Within MACE-MPA-0+D3(BJ) (machine-learned potential), C6H10N2O4 (Ibam) is found to have a volume of 8 Å3/atom. Measurements on it find a volume of 8.17 Å³/atom (293 K, diffraction).
Within hybrid DFT (HSE06), tetragonal AlAu₅ (P4/mmm, No. 123) (+0.8% isotropic strain within the (001) plane) (remark: doubtful: it relaxed to a cell whose proportions differ from the given one's by over 8%) is found to have a volume of 17 Å3/atom.
Within PET-OMat-S (machine-learned potential), tetragonal In₈Cd (I4/mmm, No. 139) (2 GPa) is found to have a volume of 26 Å3/atom.
tetragonal Pd₈Mn (I4/mmm, No. 139) (↑↓↑↓ spin stacking of (110) planes) was studied in DFT-PBEsol, where its volume equals 14 Å3/atom.